DFT results

| compound | space group | system | functional | remark | result | observed |
|---|---|---|---|---|---|---|
| bare Cu(111) | - | ordered monolayer of the carboxylic acid C12H24O2 (R-COOH → RCOO* + ½ H2, R = undecyl), 5.21 molecules per nm², 2 per cell | r2SCAN+rVV10 on rev-vdW-DF2 geometries | this kind of calculation missed its lab check; such changes were mostly too negative | coating-induced work function change -1.07 eV | - |
| gas-phase reaction between SiH$_{2}$I$_{2}$ and SiH$_{3}$ yielding SiH$_{2}$I and SiH$_{3}$I by abstraction | - | - | ωB97X-D3(BJ) | - | Si-I distance (new bond, second product) 2.42 Å; Mayer bond order (MBO) of the newly formed Si–I bond in the second product 1.14; Hirshfeld charge of the silicon atom in the second product 0.28 e | - |
| amorphous InGaZnO$_{4}$ quenched at 270 K/ps | - | O atom (bonded to 1 In, 1 Ga and 1 Zn; 3.40 Å from the defect) at an O vacancy (charge 0; the missing O was bonded to 2 Ga and 1 Zn; nearest metals Zn at 1.6 Å, Ga at 1.8 Å, Ga at 1.8 Å, Zn at 3.2 Å and In at 3.4 Å) | LAK on r2SCAN geometries | such values missed their lab check; a learned potential made the glass | ¹⁷O quadrupole coupling C_Q (eQV_zz/h) -4.90 MHz | - |
| vapor-phase elimination of atomic F from GaF$_{2}$I to give GaFI | - | - | r2SCAN-D4//ωB97X-D3(BJ) | not checked against measurements | bond cleavage energy at 0 K 5.01 eV | - |
| CH$_{3}$C(CH$_{3}$)O adsorbed on the Co(0001) surface | - | - | rev-vdW-DF2 | - | d(C_ads–Co_surf), shortest 2.01 Å; d(O_ads–Co_surf), shortest 2.02 Å; internal C-C bond length of the adsorbate 1.51 Å; intra-adsorbate C–O bond length 1.38 Å | - |
| Lu$_{2}$Ir$_{3}$Si$_{5}$ | #72 | structure optimized with r2SCAN, axes chosen so that b > a > c | DFT (PBEsol) | - | v$_{F}$ (Fermi-surface average) 3.78 ×10⁵ m/s | - |
| homogeneous gas-phase silylation step TaF$_{5}$ + SiHCl$_{3}$ → Ta(SiCl$_{3}$)F$_{4}$ + HF | - | - | r2SCAN-D4//ωB97X-D3(BJ) | not checked against measurements; the saddle lies below the separated products | activation enthalpy at 298 K relative to the separated reactants on the singlet surface 159.7 kJ/mol | - |
| zincblende GeSi | #216 | substitutional Ga impurity at the Ge site (Ga$_\text{Ge}$), ordered host, 1×10²⁰ defects per cm³ in charge state -1, excluding free-carrier scattering | r2SCAN + T-matrix and Boltzmann transport | this method missed its lab check on dopants that give free carriers; the real, disordered material conducts heat much less well | mean phonon-defect scattering rate at 0.5 THz (mass perturbation only) 1.6e-05 ns⁻¹; mean phonon-defect scattering rate at 1 THz (mass perturbation only) 0.00027 ns⁻¹; mean phonon-defect scattering rate at 1.5 THz (mass perturbation only) 0.0016 ns⁻¹; mean phonon-defect scattering rate at 2 THz (mass perturbation only) 0.0069 ns⁻¹; mean phonon-defect scattering rate at 3 THz (mass perturbation only) 0.11 ns⁻¹; mean phonon-defect scattering rate at 4 THz (mass perturbation only) 0.18 ns⁻¹ | - |
| wurtzite-type GaN with erbium substituted on 41.7% of the cation sites | - | cell and ions relaxed to zero stress, single Ga$_{28}$Er$_{20}$N$_{48}$ SQS cell | r2SCAN+rVV10 | this method missed its lab check | ordinary component of the high-frequency dielectric tensor, E ⊥ c 6.04; ε$_{∞}$ parallel to c 6.11 | - |
| OH-containing amorphous SiO$_{2}$ (OH/Si molar ratio 1/6, cell composition Si$_{36}$O$_{75}$H$_{6}$) | - | one He atom, bottleneck of one cell, ring = 7 Si + 7 O, d(bottleneck center–nearest atom) = 2.19 Å in the unperturbed host, guest–host d$_{min}$ = 2.42 Å for He···O | r2SCAN+rVV10 | the glass is a bond-switching model | length of the diffusive jump over the energy barrier 4.4 Å; maximum net displacement of a glass atom in the jump over the barrier 0.1 Å; saddle-point energy of that single hop relative to its higher-energy endpoint (lower-precision settings) 0.09 eV; diffusion barrier of that individual hop from its more stable site, with coarser settings 0.20 eV | - |
| the gas-phase ion-pair formation e⁻ + SiH(OMe)3 → Si(OMe)3⁺ + H⁻ + e⁻ | - | - | B2GP-PLYP-D3(BJ)//ωB97X-D3(BJ) | not checked against measurements | 0 K thermochemical threshold energy 9.51 eV | - |
| beta-Si$_{3}$N$_{4}$ | - | O interstitial paired with a substitutional C impurity at the Si site (O$_\text{i}$–C$_\text{Si}$), charge -1, spin 1/2, about C1 symmetry, nucleus: Si with 4 N at 1.71 to 1.74 Å, 1.71 Å from the atom with the most spin | r2SCAN on HSE06 geometries | this charge is never the stable one | atomic spin population (Voronoi partitioning) 0.010 electrons | - |
| gaseous Hf(O)H⁻ | - | singlet, anion of: hydridooxohafnium | ωB97X-D3(BJ) | - | Hf Hirshfeld charge -0.15 e; O Hirshfeld charge -0.58 e; H Hirshfeld charge -0.27 e | - |
| fluorite-type ScH$_{2}$ | #225 | - | r2SCAN meta-GGA | - | cell length a 4.763 Å | a = 4.783 Å (298 K, X-ray powder diffraction) |
| oxidation of the Ge–H bond in the Ge cluster model GeH(GeH$_{3}$)F-H by H$_{2}$O$_{2}$ in aqueous solution | - | 3 extra explicit H2O, [etchant] = 1 M, multistep oxidation pathway | ωB97M-V/SMD//B3LYP-D4 | this method missed its lab check | relative Gibbs energy of the pre-reactive complex (25 °C, separated reactants as zero) 26.4 kJ/mol; Gibbs free energy of the intermediate (adduct) relative to the separated reactants at 25 °C 72.4 kJ/mol; ΔG of the product complex vs. separated reactants (25 °C) -358.8 kJ/mol | - |
| elementary step Nb(CH$_{3}$O)$_{2}$* + * → Nb(CH$_{3}$O)* + CH$_{3}$O* on Si-terminated NbSi$_{2}$(10$\bar{1}$2) | - | - | rev-vdW-DF2 | the saddle has no imaginary mode on a rigid slab | length of the breaking Nb-O bond in the transition state 2.99 Å; transition-state net Bader charge of the adsorbate -0.04 e; ZPE(TS) − ZPE(reactant state) -0.01 eV | - |
| [SbF(OH)$_{2}$(H$_{2}$O)] in water | - | four-coordinate seesaw, total spin 0 | ωB97M-V/SMD//B3LYP-D4 with no outer waters | - | net atomic charge of antimony from intrinsic atomic orbitals 1.68 e; IAO atomic charge of the fluorine ligand -0.69 e; mean IAO fragment charge per hydroxido ligand -0.54 e; IAO-derived charge of the aquo ligand 0.10 e; most positive IAO partial charge among the hydrogen atoms 0.426 e | - |
| Ag | #225 | substitutional vanadium | r2SCAN meta-GGA | the same calculation in PBEsol missed its lab check | diagonal component of the isotropic elastic dipole tensor, P$_{11}$ = P$_{22}$ = P$_{33}$ (positive for lattice expansion) -0.5 eV | - |
| CH$_{2}$NH* → CHNH* + H* on Ru(0001) | - | - | rev-vdW-DF2 | - | length of the breaking C-H bond in the transition state 1.50 Å; magnitude of the imaginary vibrational wavenumber at the saddle point, slab kept rigid 756 cm⁻¹; transition-state net Bader charge of the adsorbate -0.46 e; ZPE(TS) − ZPE(reactant state) -0.13 eV | - |
| gas-phase reaction RhHF2 → RhF + HF | - | - | transition-state theory on r2SCAN-D4//PBE0-D3(BJ) | not checked against measurements; the saddle lies below the separated products; spin-orbit coupling is treated only roughly; the program warned about an electronic state | log10 of the high-pressure-limit rate constant in s⁻¹ at 200 °C 1.6; log10 of the high-pressure-limit rate constant in s⁻¹ at 300 °C 4.2; log10 of the high-pressure-limit rate constant in s⁻¹ at 400 °C 6.0 | - |
| Si(100)-(2×1) slab fully Br-capped at the dimers, one Br per dimer atom | - | etch step (*Si)SiBr3 + *Si-Br → *Si-*Si + SiBr4(g), where the two that stay were already bonded before the step (SiBr4 leaving, with a neighbour's Br; once the site has reacted with 2 HBr), in-plane supercell area: 1.18 nm2 | r2SCAN+rVV10 | not checked against measurements; includes the strain of a crowded layer | energy change of the step to separated products, at the best site found 0.42 eV; energy of reaction to the adsorbed products, desorption energy not included -0.02 eV | - |
| pristine (100) surface of TiN | - | (cyclopentadienyl)trimethoxohafnium adsorbed, 1.16 nm² periodic slab model | RPBE//r2SCAN+rVV10 | not checked against measurements; crowded by its periodic images | adsorption energy of the intact molecule, negative when bound -0.21 eV | - |
| O(2×1)/Mo(110) with threefold-hollow adsorption at θ_O = 0.5 | - | surface Mo atom (bonded to O and 10 Mo, and to Cl of the adsorbate; 1.1 Å below the adsorbate-free surface's top heavy atom; one of 4 alike) beside the adsorbed product of the step TiCl4 → TiCl3* + Cl*, coverage 0.89 × 10¹⁴ cm⁻² | r2SCAN+rVV10 | the product may have lower forms | Mo–O bond length 2.39 Å; minimum Mo–Mo bond length 2.58 Å; length of the longest molybdenum–molybdenum bond 3.27 Å; surface–adsorbate Mo–Cl bond length 2.52 Å | - |
| reactant complex of the gas-phase oxidative addition MoCp(CO)(NO) + CH3OH → MoH(CH3O)Cp(CO)(NO) | - | in the singlet electronic state | ωB97X-D3(BJ) | - | Hirshfeld group charge Q of the atoms originating from the first reactant -0.21 e | - |
| cleavage of the Si–Si bond in the Si cluster model SiH(SiH$_{3}$)$_{2}$-SiH$_{3}$ by aqueous F⁻ | - | extra explicit H2O: 3, etchant: 1 mol/L, pathway: direct, no adduct | ωB97M-V/SMD//B3LYP-D4 | this method missed its lab check | ΔG‡ at 25 °C (maximum rise in G from the reactants or any prior minimum) 115.1 kJ/mol; log10 of the pseudo-first-order Eyring rate constant per bond in s⁻¹ at 25 °C and 1 mol/L etchant -7.4; log_10 of the second-order transition-state theory rate constant per bond in M⁻¹ s⁻¹ (25 °C, dilute limit) -7.4 | - |
| gaseous AsH2(OMe)⁻ | - | doublet, anion of: methoxyarsine | ωB97X-D3(BJ) | the ion is at best metastable | zero-point energy 1.460 eV; harmonic wavenumber of the lowest-frequency vibration 148 cm⁻¹; highest normal-mode frequency (harmonic) 2895 cm⁻¹ | - |
| [Fe(C$_{2}$H$_{3}$N$_{3}$)(H$_{2}$O)$_{5}$]²⁺ dissolved in water | - | octahedral, quintet, ligand bound by 1 ring N, protonated at ring N; ligand, in any protonation state: 1,2,4-triazole | B3LYP-D4/C-PCM with no outer waters | - | O–H bond length of the H with the most positive partial charge 0.971 Å; E$_{ZPE}$ 478.5 kJ/mol; iron coordination number (CN) 6 | - |
| (101)-oriented α-cristobalite SiO$_{2}$ with a single-silanol surface concentration of 4.9 × 10¹⁴ cm⁻² | - | N atom (in C10H25HfN2O; bonded to 2 C and Hf; one of 2 alike) of the adsorbed product of the step O-Hf(NEtMe)3* + tBuOH → O-Hf(NEtMe)2(OtBu)* + HNEtMe (earlier: Hf(NEtMe)4 binds at O-H and loses NEtMe as HNEtMe), coverage 0.61 × 10¹⁴ cm⁻² | r2SCAN on r2SCAN+rVV10 geometries | the product may have lower forms | ground-state QTAIM charge of N -1.30 e; N Bader charge (core-hole state, incl. hole charge) -1.20 e; screening electrons gained by the adsorbate with the core hole (Bader count, which overstates charge transfer) 0.11; range of initial-state N 1s core-level shifts among like atoms (max − min) 0.24 eV | - |
| non-crystalline HfO$_{2}$ carrying 6.7 OH per nm² of surface | - | surface Hf atom (bonded to 6 O, and to O of the adsorbate; 3.3 Å below the adsorbate-free surface's top heavy atom) beside intact adsorbed benzaldehyde, coverage 0.84 × 10¹⁴ cm⁻² | r2SCAN ΔSCF on r2SCAN+rVV10 geometries | its lab check passed, but had no case like this; one small patch, and a learned potential made the glass; less sure for a transition metal in a compound | Hf 4f7/2 chemical shift referenced to the substrate's own Hf 4f7/2 line 0.27 eV; initial-state contribution to the Hf 4f7/2 core-level shift relative to the substrate peak 0.20 eV; Hf 4f7/2 XPS shift due to final-state effects, measured from the substrate's own peak 0.07 eV | - |
| Si-C bond-breaking step in wet etching of low-k OSG (modeled by the SiF$_{3}$-CH$_{3}$ cluster) by aqueous F⁻ | - | 3 added explicit waters, c(etchant) = 1 mol/L, along the associative path | PBE0-D3(BJ)/SMD//B3LYP-D4 | this method missed its lab check | relative Gibbs energy of the pre-reactive complex (25 °C, separated reactants as zero) 36.7 kJ/mol; Gibbs energy of the first transition state relative to the separated reactants (Si-F forms and Si-O forms, 25 °C) 100.4 kJ/mol; Gibbs free energy of the intermediate (adduct) relative to the separated reactants at 25 °C 31.7 kJ/mol; ΔG of TS2 vs. separated reactants (Si–C cleavage + H transfer, 25 °C) 125.4 kJ/mol; ΔG of the product complex vs. separated reactants (25 °C) -91.5 kJ/mol | - |
| O-vacancy defect near the interface of an amorphous Al$_{2}$O$_{3}$ film on amorphous In$_{3}$GaZn$_{2}$O$_{8}$ | - | 5.1 Å into the amorphous Al2O3 from interface 2, total charge +1, reaction: H in the O vacancy → the vacancy + H on a nearby anion | r2SCAN + harmonic transition-state theory | one path at one site in one model; only H's modes are counted; no tunnelling; not checked against measurements | hydrogen-to-deuterium isotope effect on the forward reaction rate at 125 °C 1.9; hydrogen-to-deuterium isotope effect on the forward reaction rate at 400 °C 1.6; ratio of reverse rate constants for H and D, k$_{r}$(H)/k$_{r}$(D), at 125 °C 4.4; ratio of reverse rate constants for H and D, k$_{r}$(H)/k$_{r}$(D), at 400 °C 2.5 | - |
| gaseous ZrH(NHMe)3 | - | name: hydridotris(methylamido)zirconium | r2SCAN-D4//ωB97X-D3(BJ) | not checked against measurements | first vertical ionization energy 7.74 eV; IE_ad 7.42 eV | - |